{"formula": "Zn6Te5S", "sg": "P31m", "xc": "Stillinger-Weber (force field)", "VRH shear modulus G [GPa]": 25.11, "aggregate Young's modulus Y (VRH) [GPa]": 66.90, "elastic tensor component C11 [GPa]": 104.5, "elastic tensor component C12 [GPa]": 52.23, "elastic tensor component C13 [GPa]": 45.29, "elastic tensor component C33 [GPa]": 102.4}
{"formula": "SnSi2Ge3", "sg": "C2221", "xc": "PET-MAD-S 1.6 (machine-learned potential)", "VRH shear modulus G [GPa]": 39.83, "aggregate Young's modulus Y (VRH) [GPa]": 99.82, "maximum zone-centre vibrational frequency of the computational cell [cm-1]": 389.2, "energy relative to the C222 ordering [meV per atom]": -10.98, "νH": 0.253, "estimated Vickers hardness (empirical correlation) [GPa]": 6.015}
{"formula": "zincblende gallium antimonide", "xc": "DFT (LDA)", "VRH shear modulus G [GPa]": 34.52, "aggregate Young's modulus Y (VRH) [GPa]": 85.82, "ΔE relative to the WZ phase [meV per atom]": -12.93, "expt.": "shear modulus 34.2 GPa (isotropic average of measured elastic constants), Young's modulus 85 GPa (polycrystal, 298 K)"}
{"formula": "LiZnP", "sg": "F-43m", "case": "on the lattice of LiZnAs", "xc": "vdW-DF-C09", "VRH shear modulus G [GPa]": 42.28, "aggregate Young's modulus Y (VRH) [GPa]": 96.19, "elastic tensor component C11 [GPa]": 101.5, "elastic tensor component C12 [GPa]": 15.60, "elastic tensor component C44 [GPa]": 41.83}
{"formula": "Sn2Ge5C", "sg": "P3m1", "xc": "GFN1-xTB (tight binding)", "VRH shear modulus G [GPa]": 14.87, "aggregate Young's modulus Y (VRH) [GPa]": 41.80, "elastic tensor component C11 [GPa]": 91.11, "elastic tensor component C12 [GPa]": 78.30, "elastic tensor component C13 [GPa]": 48.06, "elastic tensor component C33 [GPa]": 131.1}
{"formula": "TiNbCN", "sg": "P4/mmm", "xc": "PET-MAD-S 1.6 (machine-learned potential)", "VRH shear modulus G [GPa]": 163.0, "aggregate Young's modulus Y (VRH) [GPa]": 402.5, "elastic tensor component C11 [GPa]": 451.0, "elastic tensor component C12 [GPa]": 193.1, "elastic tensor component C13 [GPa]": 100.1, "elastic tensor component C33 [GPa]": 586.7, "expt.": "TiNbCN (alloy, Fm-3m): Young's modulus 460 GPa (sound velocity)"}
{"formula": "NaSrGa6", "sg": "P4/mmm", "xc": "MACE-MPA-0 (machine-learned potential)", "VRH shear modulus G [GPa]": 18.23, "aggregate Young's modulus Y (VRH) [GPa]": 46.55, "elastic tensor component C11 [GPa]": 53.28, "elastic tensor component C12 [GPa]": 21.68, "elastic tensor component C13 [GPa]": 27.91, "elastic tensor component C33 [GPa]": 51.11}
{"formula": "lead tin iodide PbSnI6", "sg": "R3", "xc": "PBE+D3", "VRH shear modulus G [GPa]": 5.16, "aggregate Young's modulus Y (VRH) [GPa]": 13.43, "elastic tensor component C11 [GPa]": 19.23, "elastic tensor component C12 [GPa]": 7.55, "elastic tensor component C13 [GPa]": 7.40}
{"formula": "2H-silicon", "xc": "DFT-PBEsol", "VRH shear modulus G [GPa]": 60.06, "aggregate Young's modulus Y (VRH) [GPa]": 148.5, "elastic tensor component C11 [GPa]": 184.2, "elastic tensor component C12 [GPa]": 54.60, "elastic tensor component C13 [GPa]": 38.94, "expt.": "Si (Fd-3m): shear modulus 67 GPa (polycrystal, 298 K), Young's modulus 160 GPa (298 K)"}
{"formula": "Ba2InTaO6", "sg": "P4/mmm", "xc": "DFT-PBE", "VRH shear modulus G [GPa]": 79.00, "aggregate Young's modulus Y (VRH) [GPa]": 198.4, "elastic tensor component C11 [GPa]": 278.9, "elastic tensor component C12 [GPa]": 86.23, "elastic tensor component C13 [GPa]": 75.16}
{"formula": "Ta3NbO8", "sg": "P2/m", "xc": "PET-OMat-S (machine-learned potential)", "VRH shear modulus G [GPa]": 100.5, "aggregate Young's modulus Y (VRH) [GPa]": 263.9, "νH": 0.313, "polycrystalline longitudinal sound velocity [km/s]": 6.498, "polycrystalline transverse sound velocity [km/s]": 3.388, "elastic-constant Debye temperature TD [K]": 492.0}
{"formula": "C", "sg": "P43212", "xc": "non-SCC DFTB (tight binding)", "VRH shear modulus G [GPa]": 449.6, "aggregate Young's modulus Y (VRH) [GPa]": 970.2, "total energy with respect to the R-3 structure [meV per atom]": 130.7, "νH": 0.079, "estimated Vickers hardness (empirical correlation) [GPa]": 67.89, "expt.": "C (diamond, Fd-3m): shear modulus 530 GPa, Young's modulus 1200 GPa (natural diamond), Poisson's ratio 0.07 (298 K), Knoop hardness 7000 kgf/mm², or 68.65 GPa (natural)"}
{"formula": "B1 lead telluride", "xc": "PET-OMat-S (machine-learned potential)", "VRH shear modulus G [GPa]": 17.68, "aggregate Young's modulus Y (VRH) [GPa]": 45.80, "elastic tensor component C11 [GPa]": 90.25, "elastic tensor component C12 [GPa]": 10.86, "elastic tensor component C44 [GPa]": 9.56, "νH": 0.295, "expt.": "shear modulus 21.1 GPa (rock salt, ultrasonic sound velocity), Young's modulus 56 GPa (cubic, 293 K, polycrystal average from single-crystal data), C11 105.3 GPa (single crystal, 300 K), C12 7.64 GPa (altaite, 298 K), C44 13.43 GPa (rock salt, 300 K), Poisson's ratio 0.28 (300 K, ultrasonic pulse-echo)"}
{"formula": "lanthanum cobalt vanadium oxide La2CoVO6", "sg": "P4/mmm", "xc": "PET-OMat-S (machine-learned potential)", "VRH shear modulus G [GPa]": 61.38, "aggregate Young's modulus Y (VRH) [GPa]": 160.3, "elastic tensor component C11 [GPa]": 253.8, "elastic tensor component C12 [GPa]": 56.77, "elastic tensor component C13 [GPa]": 102.7, "elastic tensor component C33 [GPa]": 209.9}
{"formula": "titanium molybdenum nitride TiMoN2", "sg": "P-3m1", "xc": "MACE-MPA-0 (machine-learned potential)", "VRH shear modulus G [GPa]": 164.7, "aggregate Young's modulus Y (VRH) [GPa]": 428.8, "elastic tensor component C11 [GPa]": 578.6, "elastic tensor component C12 [GPa]": 233.1, "elastic tensor component C13 [GPa]": 230.6, "elastic tensor component C33 [GPa]": 709.5}
{"formula": "zincblende SiGe", "xc": "PET-OMat-S (machine-learned potential)", "VRH shear modulus G [GPa]": 53.24, "aggregate Young's modulus Y (VRH) [GPa]": 128.3, "total energy with respect to the Imm2 structure [meV per atom]": 9.71}
{"formula": "antimony telluride", "sg": "R-3m", "xc": "PBE+D3(BJ)", "VRH shear modulus G [GPa]": 25.83, "aggregate Young's modulus Y (VRH) [GPa]": 63.99, "elastic tensor component C11 [GPa]": 81.36, "elastic tensor component C12 [GPa]": 20.08, "elastic tensor component C13 [GPa]": 28.59, "elastic tensor component C33 [GPa]": 53.76, "expt.": "shear modulus 18 GPa (polycrystal, 300 K, resonant ultrasound), Young's modulus 45 GPa (polycrystal, 300 K, resonant ultrasound)"}
{"formula": "Si5GeP8", "sg": "Cc", "xc": "PET-MAD-S 1.6 (machine-learned potential)", "VRH shear modulus G [GPa]": 36.23, "aggregate Young's modulus Y (VRH) [GPa]": 91.19, "νH": 0.259, "polycrystalline longitudinal sound velocity [km/s]": 6.522, "polycrystalline transverse sound velocity [km/s]": 3.722, "elastic-constant Debye temperature TD [K]": 447.1}
{"formula": "bismuth scandium aluminum oxide Bi2ScAlO6", "sg": "P4/mmm", "xc": "MACE-MPA-0 (machine-learned potential)", "VRH shear modulus G [GPa]": 86.75, "aggregate Young's modulus Y (VRH) [GPa]": 220.7, "elastic tensor component C11 [GPa]": 283.2, "elastic tensor component C12 [GPa]": 100.2, "elastic tensor component C13 [GPa]": 100.8, "elastic tensor component C33 [GPa]": 281.9}
{"formula": "SnSiO4", "sg": "Cmmm", "xc": "CHGNet 0.3.0 (machine-learned potential)", "VRH shear modulus G [GPa]": 84.70, "aggregate Young's modulus Y (VRH) [GPa]": 224.3, "νH": 0.324, "polycrystalline longitudinal sound velocity [km/s]": 7.528, "polycrystalline transverse sound velocity [km/s]": 3.839, "elastic-constant Debye temperature TD [K]": 591.5}
{"formula": "gallium aluminum arsenide Ga2AlAs3", "sg": "Cc", "xc": "GFN1-xTB (tight binding)", "VRH shear modulus G [GPa]": 27.98, "aggregate Young's modulus Y (VRH) [GPa]": 72.54, "maximum zone-centre vibrational frequency of the computational cell [cm-1]": 327.4, "energy relative to the Imm2 ordering [meV per atom]": -0.087}
{"formula": "barium lead zirconium oxide BaPbZr2O6", "sg": "Fm-3m", "xc": "MACE-MPA-0+D3(BJ) (machine-learned potential)", "VRH shear modulus G [GPa]": 83.63, "aggregate Young's modulus Y (VRH) [GPa]": 214.2, "elastic tensor component C11 [GPa]": 308.1, "elastic tensor component C12 [GPa]": 89.80, "elastic tensor component C44 [GPa]": 69.91, "νH": 0.280}
{"formula": "indium iron chromium oxide InFeCrO4", "sg": "R3m", "xc": "PET-OMat-S (machine-learned potential)", "VRH shear modulus G [GPa]": 27.26, "aggregate Young's modulus Y (VRH) [GPa]": 76.91, "elastic tensor component C11 [GPa]": 184.8, "elastic tensor component C12 [GPa]": 164.1, "elastic tensor component C13 [GPa]": 94.87, "elastic tensor component C33 [GPa]": 218.6}
{"formula": "Hg6S2Se3Te", "sg": "P3m1", "case": "on the lattice of Cd6S2Se3Te", "xc": "DFT (LDA)", "VRH shear modulus G [GPa]": 13.00, "aggregate Young's modulus Y (VRH) [GPa]": 36.55, "elastic tensor component C11 [GPa]": 82.61, "elastic tensor component C12 [GPa]": 59.11, "elastic tensor component C13 [GPa]": 50.77, "elastic tensor component C33 [GPa]": 96.39}
{"formula": "lithium zinc vanadium oxide Li2ZnVO4", "sg": "P-6m2", "xc": "PET-OMat-S (machine-learned potential)", "VRH shear modulus G [GPa]": 35.29, "aggregate Young's modulus Y (VRH) [GPa]": 95.75, "elastic tensor component C11 [GPa]": 156.3, "elastic tensor component C12 [GPa]": 130.5, "elastic tensor component C13 [GPa]": 61.86, "elastic tensor component C33 [GPa]": 184.1}
{"formula": "In2Ga2As3Sb", "sg": "Pm", "xc": "PET-MAD-S 1.6 (machine-learned potential)", "VRH shear modulus G [GPa]": 29.92, "aggregate Young's modulus Y (VRH) [GPa]": 75.79}
{"formula": "germanium-I", "xc": "DFT-PBE", "VRH shear modulus G [GPa]": 43.82, "aggregate Young's modulus Y (VRH) [GPa]": 105.9, "ΔE relative to the 2H diamond structure [meV per atom]": -16.42, "νH": 0.209, "estimated Vickers hardness (empirical correlation) [GPa]": 6.616, "polycrystalline longitudinal sound velocity [km/s]": 4.866, "expt.": "shear modulus 55.3 GPa, Young's modulus 131.6 GPa (isotropic aggregate from single-crystal elastic constants), Poisson's ratio 0.278 (cubic), microindentation hardness 7.644 GPa, longitudinal speed of sound 5.41 km/s"}
{"formula": "tin titanium zirconium oxide Sn2TiZrO6", "sg": "P4/mmm", "xc": "SevenNet-l3i5 (machine-learned potential)", "VRH shear modulus G [GPa]": 72.44, "aggregate Young's modulus Y (VRH) [GPa]": 189.2, "elastic tensor component C11 [GPa]": 260.3, "elastic tensor component C12 [GPa]": 137.6, "elastic tensor component C13 [GPa]": 95.73, "elastic tensor component C33 [GPa]": 282.3}
{"formula": "Ca3Zn2O5", "sg": "R-3m", "xc": "rigid-ion Morse (force field)", "VRH shear modulus G [GPa]": 57.07, "aggregate Young's modulus Y (VRH) [GPa]": 150.1, "elastic tensor component C11 [GPa]": 185.9, "elastic tensor component C12 [GPa]": 113.3, "elastic tensor component C13 [GPa]": 93.69, "elastic tensor component C33 [GPa]": 245.0}
{"formula": "Cd2SSe", "sg": "P-4m2", "xc": "r2SCAN+D3(BJ)", "VRH shear modulus G [GPa]": 15.53, "aggregate Young's modulus Y (VRH) [GPa]": 42.83, "elastic tensor component C11 [GPa]": 85.88, "elastic tensor component C12 [GPa]": 38.39, "elastic tensor component C13 [GPa]": 53.45}
{"formula": "gallium aluminum arsenide GaAlAs2", "sg": "P3m1", "case": "same cell size and shape as GaAlP2", "xc": "DFT-PBEsol", "VRH shear modulus G [GPa]": 38.24, "aggregate Young's modulus Y (VRH) [GPa]": 103.3, "elastic tensor component C11 [GPa]": 171.1, "elastic tensor component C12 [GPa]": 95.06, "elastic tensor component C13 [GPa]": 74.15}
{"formula": "Al2PAs", "sg": "Pmn21", "xc": "GFN1-xTB (tight binding)", "VRH shear modulus G [GPa]": 33.15, "aggregate Young's modulus Y (VRH) [GPa]": 85.69, "νH": 0.292, "estimated Vickers hardness (empirical correlation) [GPa]": 5.006, "polycrystalline longitudinal sound velocity [km/s]": 6.041, "polycrystalline transverse sound velocity [km/s]": 3.272}